| Compound | Space group | Functional | Magnetic moment [μ_B/atom] | experiment |
|---|---|---|---|---|
| M-type gadolinium orthotantalate | - | DFT-r2SCAN | 0.0 | saturation moment per atom 1.147 μB (powder, saturating magnetisation at 2 K and 9 T) |
| WVMg2O6 | P1 | r2SCAN+U+rVV10 | 0.3 | - |